[SevenNet-0 (machine-learned potential)] Mg2 O3 Zn1 (No. 139), -0.8% axial strain in the [100] direction: average volume per atom = 10 A^3/atom
[r²SCAN] C1 Si7 (No. 12), (001)-plane biaxial strain: +0.75%: average volume per atom = 18 A^3/atom
[rev-vdW-DF2] Mo1 Re1 S2 Te2 (No. 187), at a pressure of 6 GPa: average volume per atom = 20 A^3/atom
[PBE] Ge1 N8 Si2 Sn3 (No. 6), +0.75% axial strain in the [010] direction: average volume per atom = 14 A^3/atom
[SevenNet-0+D3(BJ) (machine-learned potential)] Cd1 Ga4 Mg1 O8 (No. 216), (001)-plane biaxial strain: -2%: average volume per atom = 11 A^3/atom
[PET-OMAD-S (machine-learned potential)] Cu3 P1 S4 (No. 6): average volume per atom = 17 A^3/atom; vs lab value: Cu3 P1 S4 (Pmn21): volume = 17.52 Å³/atom (diffraction)
[PBE] As1 Ba1 Y1 (No. 139), (110)-plane biaxial strain: -2%: average volume per atom = 28 A^3/atom
[PBE] Al1 Ga2 In1 Sb4 (No. 115): average volume per atom = 32 A^3/atom
[rev-vdW-DF2] Au2 Cl1 I1 (No. 38): average volume per atom = 23 A^3/atom
[r²SCAN] As3 Cs1 Hg1 O6 (No. 146), (0001)-plane biaxial strain: +1%: average volume per atom = 20 A^3/atom
[PBE] CuRu2P2I2 (F-43m): average volume per atom = 21 A^3/atom
[PBEsol] Cd1 F2 H2 Zn1 (No. 65), at a pressure of 15 GPa: average volume per atom = 10 A^3/atom